Simulation summary

formula, space group, case, theory, remark, result, lab value
CoPdRuW, Pmmm, -, LDA, -, density of states within about 0.2 eV of the Fermi level 0.766 states/eV per atom; mean Fermi velocity 2.992 10⁵ m/s; spin polarisation near the Fermi level -5.55 %; largest spin moment on one atom 0.539 μB, -
In2Ga4AsP3BiSb, C2, -, MS0, -, volume 25.6 Å³/atom, -
C6N6Na2OsZn, Fm-3m, -, HSE06, -, volume 18.7 Å³/atom, -
Mg5AsP7, Cm, -, r2SCAN+D4, doubtful, mean electronic relative permittivity 10.75; long-wavelength refractive index (mean over directions) 3.278, -
ordered Cd0.5Mg0.5Se0.5Te0.5, I212121, -, PET-MAD-S 1.6+D3(BJ) (machine-learned potential), without LO-TO splitting, highest zone-center phonon 283 cm-1, -
Sn6SiC, P3m1, -, HSE06, -, volume 28.1 Å³/atom, -
H, I4/mmm, at 3 GPa, HSE06+D3, doubtful: two programs disagree under rVV10, lattice constant c 3.693 Å; mean distance to the nearest neighbour 0.742 Å; shortest distance from H to its first shell of neighbours 0.742 Å; longest distance from H to its first shell of neighbours 0.742 Å; change in volume -34.25 %, -
AuK5P2, R-3m, -, HSE06, -, volume 30.5 Å³/atom, AuK5P2 (P63/mmc): volume = 32.18 Å³/atom (diffraction)
r-boron nitride, R3m, 4.5 GPa, rev-vdW-DF2, doubtful: two programs disagree under rev-vdW-DF2, mean lattice thermal conductivity at 300 K 337.2 W/(m K); lattice thermal conductivity across the c axis at 300 K 492.3 W/(m K); mean lattice thermal conductivity at 300 K with a single isotope of each element 394.9 W/(m K), "BN (cubic, F-43m) at ambient pressure: thermal conductivity = 600 W/(m K) (polycrystal); BN (hexagonal, P63/mmc) at ambient pressure: thermal conductivity = 400 W/(m K) (in the basal plane)"
ordered Hf0.5Zr0.5S1.5Se0.5, Pm, -, GLLB-SC, -, hole mass (harmonic mean over directions) 0.390 m_e, -
Ir2NiSi6, P-3m1, -, SevenNet-l3i5 (machine-learned potential), -, lowest optical phonon at the zone centre (negative if imaginary) 32.36 cm⁻¹, -
FePd (iron palladium), I41/amd, -, MEAM (force field), without LO-TO splitting, highest zone-center phonon 207 cm-1, -
Y2C electride, R-3m, +0.8% biaxial strain in the (0001) plane, PET-OMAD-S (machine-learned potential), without LO-TO splitting, highest zone-center phonon 400 cm-1, -
Ru2Si, P-62m, -, PBEsol+DMFT, -, largest lasting moment of a d shell in the paramagnet 0.169 μB; largest instantaneous moment of a d shell 1.538 μB; mass enhancement of the quasiparticles 1.227, -
BiCs2K2PZn, R3m, -, PBEsol, doubtful, mean electronic relative permittivity 5.691; long-wavelength refractive index (mean over directions) 2.386, -
C54-titanium disilicide, -, -1% isotropic strain within the (010) plane, LDA, -, volume 13.3 Å³/atom, unstrained TiSi2 (Fddd): volume = 14.14 Å³/atom (diffraction)
SSe7SnZr3, P3m1, -, TM, -, hole mass (harmonic mean over directions) 0.299 m_e, -
BiPtTe, Pmn21, -, MACE-MPA-0 (machine-learned potential), -, bulk modulus 82 GPa, -
GeSSc2, R-3m, -, MS0, -, density of states within about 0.2 eV of the Fermi level 0.258 states/eV per atom; mean Fermi velocity 4.983 10⁵ m/s, -
NiV4, C2/m, -, r²SCAN, -, lattice constant a 11.99 Å; lattice constant b 4.282 Å; lattice constant c 2.464 Å; density 6.938 g/cm³; mean distance to the nearest neighbour 2.450 Å; β of the conventional cell 96.84 °, -
BO6RuSr2, Fm-3m, -, SCAN+rVV10, not the ground state, magnetic moment 0.30 μB/atom, -
ordered Ba1.5Sr0.5CoPdN, Fmmm, -, r²SCAN, -, mean distance from Ba to its 2 nearest neighbours 2.852 Å, -
ordered Rb0.5Na0.5MgBi, P4mm, -, B1WC, -, calculated smallest direct gap 0.873 eV, -
RbNaCdTe2, I-4m2, -, PBEsol, without LO-TO splitting, highest zone-center phonon 216 cm-1, -
Ni3PdSi2, P4mm, -, MACE-MPA-0 (machine-learned potential), -, elastic constant C44 50.70 GPa; Poisson's ratio (Hill average) 0.381; longitudinal speed of sound in a polycrystal 5.589 km/s; transverse speed of sound in a polycrystal 2.449 km/s; elastic Debye temperature 358.1 K, -
Ca2LiNRh, P4/mmm, -, PBEsol, -, volume 18.9 Å³/atom, -
Ag2BaS2SeSr, Cm, -, HSE06, doubtful: it includes the strain energy of another functional's geometry, energy of mixing from Ba2Ag2S2Se and Sr2Ag2S2Se in the C2/m structure 4.482 meV/atom, -
ordered Ba0.5Ca0.5As, P-6m2, uniaxial strain ε = -2% along [1-100], r²SCAN, -, lowest optical phonon at the zone centre (negative if imaginary) 99.27 cm⁻¹, -
GeNa2S3TeZn, Cm, -, r2SCAN+SOC, -, formation energy -0.82 eV/atom, -
CsKRbSb, F-43m, -, HSEsol, -, calculated band gap 1.57 eV, -
Ag3Zn, Pm-3m, -, PBEsol, -, lowest optical phonon at the zone centre (negative if imaginary) 105.5 cm⁻¹, -
CdInO4Sc, R3m, -, PBEsol, -, calculated smallest direct gap 1.272 eV, -